1. NbMnF₇ (P2₁/m): PBE+U maximum local spin moment 4.690 μB
2. TiVCN (R3m): r²SCAN length of lattice vector a 2.967 angstrom, length of lattice vector c 14.62 angstrom, ρ 5.579 g cm⁻³, average nearest-neighbor distance 2.085 angstrom, shortest V–neighbor distance in the first coordination shell 2.059 angstrom, first-shell V bond distance (max.) 2.114 angstrom
3. Hf₂N₂S (P6₃/mmc), -4.5% biaxial strain in the (0001) plane, other dimensions held: PET-OMat-S (machine-learned potential) lowest zone-center optical phonon frequency (negative if imaginary) 61.84 1/cm
4. Sn₂CuCo (P3̄m1): MACE-MPA-0 (machine-learned potential) V/N 18.0 Å³/atom
5. wurtzite AlN (P6₃mc), +2% uniaxial strain along [0001]: PBE+D2 (remark: without LO-TO splitting) highest-frequency Γ mode without LO–TO splitting 703 1/cm; vs expt.: AlN (F-43m): highest zone-centre phonon 646 cm⁻¹ (film, infrared spectroscopic ellipsometry)
6. HfSSe, atomically thin sheet: r²SCAN (remark: doubtful) valence band maximum below the vacuum level 5.98 eV
7. AlGa₂LuO₆ (R3): GGA-PBE elastic modulus C13 94.92 GPa, elastic modulus C33 262.2 GPa, elastic modulus C44 73.38 GPa, ν (Hill average) 0.301, longitudinal acoustic velocity (polycrystalline average) 6.397 km/s, transverse elastic wave velocity in the polycrystal 3.411 km/s
8. Ge9Si5 (R3m): GFN1-xTB (tight binding) (remark: doubtful: the gap is so narrow that the bands may be inverted) me* 0.33 mₑ
9. Al₂GaB₂N₅ (R3m), R3m order with 12% unlike pairs: r²SCAN heat of formation -0.95 eV per atom
10. Li2VSe2 (P-4m2), +4.5% shear strain between [001] and [100]: GGA-PBEsol net spin moment 0.60 μB per atom
11. Al4P3As (Cm): r2SCAN+D3(BJ) V/N 20.8 Å³/atom
12. PbSnSi₆ (R3m), -1.5% biaxial strain in the (0001) plane: GGA-PBE strain energy 5.481 meV atom⁻¹, mean in-plane normal stress in the tension-positive convention -2.447 GPa
13. SiO₂ (P6₂22), -0.5% uniaxial strain along [0001]: CHGNet 0.3.0 (machine-learned potential) strain energy 0.091 meV atom⁻¹, uniaxial stress (tension positive) -0.402 GPa
14. SnPbO₂S (P4/mmm): rev-vdW-DF2 V/N 17.2 Å³/atom
15. cubic TiBaO₃, +2.25% shear strain between [110] and [001]: PBE+U calculated E_gap 1.93 eV; vs expt.: unstrained TiBaO3 (Pm-3m): band gap 3.41 eV (thermal gap from high-temperature equilibrium conductivity (above 600 C), conductivity minimum vs PO2)
16. Ni₂Y₃LaSi₆ (P6/mmm): GGA-PBE maximum local spin moment 0.000 μB
17. GaInSc₃N₅ (Cm): GGA-PBEsol V/N 11.2 Å³/atom
18. PbZrS (P4/nmm), -4.5% biaxial strain in the (001) plane: GGA-PBE V/N 21.2 Å³/atom
19. CrSc₂N₂O₂ (P6̄m2): MACE-MPA-0 (machine-learned potential) V/N 11.9 Å³/atom
20. W₂GeSiTe₈ (Pmmm): PET-OMAD-S (machine-learned potential) heat of formation 0.28 eV per atom
21. WCoP (Pnma), -1% uniaxial strain along [010]: r²SCAN mean density of states in a window of roughly ±0.4 eV centred on EF 0.565 states/eV per atom, strain energy 1.016 meV atom⁻¹, uniaxial stress (tension positive) -2.554 GPa
22. SnFe₂Mn (P4/mmm), on the lattice of MnFe2Al: rVV10 net spin moment 0.24 μB per atom; vs expt.: unstrained SnFe2Mn (P63/mmc): saturation moment per atom 1.468 μB (polycrystal, 10 K)
23. TaNbAsP (Imm2): LDA (remark: doubtful) Fermi-surface average of vF 3.306 10⁵ m/s
24. RbAlO2 (Fd-3m), -1.5% biaxial strain in the (110) plane: LDA (remark: doubtful) hole effective mass (harmonic mean over directions) 1.387 mₑ